With PBE, we obtain for chalcopyrite zinc tin arsenide a K_0 of 53 GPa.
With optB88-vdW, we obtain for titanite (calcium titanium silicate) (space group C2/c) an elastic modulus C33 of 243 GPa, an elastic modulus C44 of 49.9 GPa and an elastic modulus C66 of 64.0 GPa.
Calculations on awaruite (FeNi3) with PBE+D3 yield a m_spin(Fe) of 2.87 Bohr magnetons and a m_spin(Ni) of 0.68 Bohr magnetons. Experiment gives it an ordered moment of 2.97 μB (Cu3Au type (L1_2), for Fe, 298 K, neutron diffraction and magnetization) and an ordered moment of 0.62 μB (Cu3Au type (L1_2), for Ni, 298 K, neutron diffraction and magnetization).
With PBE, we obtain for chromium trifluoride (CrF3) (space group R-3c) an a-axis length of 5.116 Å and a lattice parameter c of 13.305 Å. Experiment gives it a = 4.986, c = 13.214 Å (time-of-flight neutron powder diffraction).
With B3LYP, we obtain for h-YMO (space group P63cm) a formation energy of -3.08 eV atom⁻¹.
Calculations on corundum-type Mg4Ta2O9 (space group P-3c1) with BLYP yield a volume of 11.3 Å³ per atom. As measured, Mg4Ta2O9 (P-3c1) has a volume of 10.82 Å³/atom (diffraction).
Calculations on rubidium cobalt fluoride (RbCoF3) (space group Pm-3m) with RPBE yield a volume of 15.5 Å³ per atom.
Calculations on spinel tricobalt tetraoxide with optB88-vdW yield a calculated energy gap of 0.40 eV.
With PET-MAD, Reuss's bound at 300 K, on a structure that the potential relaxed and DFT didn't, we obtain for α-zirconium a K_0 of 82 GPa. Experiment gives it a bulk modulus of 95.3 GPa (hcp, 298 K, self-consistent average of single-crystal elastic constants).
Calculations on lanthanum oxytelluride (La2O2Te) (space group I4/mmm) with MS2 yield a formation energy of -3.12 eV atom⁻¹.
Calculations on marcasite-type FeSe2 (space group Pnnm) with HSEsol yield a m_spin(Fe) of 0.00 Bohr magnetons.
Calculations on Na5Al3F14 (space group P4/mnc) with PET-OMATPES (a learned potential that was trained on r2SCAN), at its own relaxed structure and not DFT's yield a volume of 11.3 Å³ per atom. Measurements on it find a volume of 11.63 Å³/atom (diffraction).
Calculations on scheelite SrWO4 (space group I41/a) with PET-MAD (a learned potential that was trained on r2SCAN), at its own relaxed structure and not DFT's yield a volume of 14.6 Å³ per atom.
Calculations on alpha-niobium dioxide with RPBE yield a high-frequency dielectric constant ε_∞ of 11.6. Measurements on NbO2 (I41/a) find an electronic permittivity of 7.4 (low-temperature tetragonal, along c, 298 K, IR reflectance oscillator fit).
Calculations on hübnerite (manganese(II) tungstate) with PBE+D3 (remark: D3 may have made this false) yield an elastic modulus C33 of 262 GPa, an elastic modulus C44 of 65.6 GPa and an elastic modulus C66 of 39.4 GPa.
With G0W0@r2SCAN+U, we obtain for ferric oxychloride (FeOCl) (space group Pmmn) (at the r2SCAN+U+rVV10 geometry) a calculated E_g (direct) of 3.43 eV.
With BLYP, we obtain for manganese bismuth telluride (Bi2MnTe4) (space group R-3m) (remark: it relaxed far from the starting structure) a volume of 49.2 Å³ per atom. In experiments on it, the volume is 31.69 Å³/atom (diffraction).
Calculations on TmZn (space group Pm-3m) with B3LYP yield a K_0 of 65 GPa. Experiment gives TmZn (Pm-3m) a bulk modulus of 70.7 GPa (300 K).
Calculations on zincblende magnesium sulphide (single point on the r2SCAN geometry) with mBJ yield a calculated E_g (direct) of 5.11 eV.
With PBE0, we obtain for OsSb2 (space group Pnnm) a calculated E_g (direct) of 2.10 eV.
Calculations on LiIn (space group Fd-3m) with rev-vdW-DF2 yield a G_iso of 9.42 GPa, an isotropic Young's modulus of 25.9 GPa, an isotropic Poisson ratio ν of 0.375, an elastic modulus C11 of 36.0 GPa, an elastic modulus C12 of 33.7 GPa and an elastic modulus C13 of 33.7 GPa. Measurements on it find a C11 of 55.89 GPa (single crystal, 293 K, ultrasonic) and a C12 of 41.69 GPa (single crystal, 293 K, ultrasonic).
With optB86b-vdW, we obtain for YAG (yttrium aluminum garnet) (remark: without LO-TO splitting) a maximum zone-center phonon frequency (no LO-TO splitting) of 847 cm^-1. In the lab, it shows a highest zone-centre phonon of 857 cm⁻¹ (garnet, powder, 300 K, Raman spectroscopy).
With HSE06, changed by as much as spin-orbit coupling changes the semilocal one, we obtain for rocksalt barium sulphide (after r2SCAN+rVV10 structural relaxation) a calculated energy gap of 3.07 eV. Experimentally, it has a band gap of 3.81 eV (NaCl type, single crystal, 2 K, indirect, X conduction band to Γ valence band).
Calculations on perovskite samarium chromite with vdW-DF-cx (remark: 4f levels left out) yield a calculated E_g (direct) of 1.44 eV.
Calculations on lithium metasilicate (Li2SiO3) (space group Cmc21) with r2SCAN+D3 yield a calculated E_g (direct) of 6.48 eV.
With LC-ωPBE, we obtain for strontium metatantalate (SrTa2O6) (space group Pnma) (single point on the r2SCAN geometry) a calculated energy gap of 10.36 eV. Experimentally, SrTa2O6 (Pnma) has a band gap of 4.4 eV (orthorhombic).
With PBE0, we obtain for β-cadmium diphosphide a volume of 23.4 Å³ per atom. In the lab, it shows a volume of 23.04 Å³/atom (diffraction).
With revTPSS, we obtain for CaZn2P2 (space group P-3m1) a volume of 18.8 Å³ per atom. When it is measured, the volume is 19.31 Å³/atom (diffraction).
Calculations on Ni2Mo3O8 (space group P63mc) with AM05 yield a magnetic moment per atom of 0.00 μB per atom.
Calculations on Mg4Nb2O9 (space group P-3c1) with HSE06 yield a formation energy of -2.84 eV atom⁻¹. Experiment gives Mg4Nb2O9 (P-3c1) a formation enthalpy of -4424 kJ/mol (powder, DSC heat of reaction of MgO with Nb2O5).
With r2SCAN+D4, we obtain for skutterudite rhodium triantimonide a calculated energy gap of 0.00 eV.
Calculations on ZnSO4·7H2O (space group P212121) with HSEsol yield an elastic modulus C33 of 39.3 GPa, an elastic modulus C44 of 13.0 GPa and an elastic modulus C66 of 20.6 GPa.